Calculations on MgGeN₂ (R3m, No. 160) with PBEsol yield a shear modulus (Hill average) of 69.65 GPa, a Young's modulus (Hill average) of 178.9 GPa, an elastic constant C11 of 260.3 GPa, an elastic constant C12 of 93.20 GPa and an elastic constant C13 of 58.98 GPa.

With r2SCAN, we obtain for Ag2Al2STe2Se (C2) a formation energy of -0.61 eV per atom.

With r²SCAN+rVV10, we obtain for CoNiGe₂Si₂ (R3̄m, No. 166) a formation energy of -0.25 eV per atom.

With HSE12+SOC, we obtain for 1T-TiTe₂ a calculated band gap of 0.00 eV. Measurements on TiTe2 (P-3m1) find a band gap of 0 eV (metallic, no gap).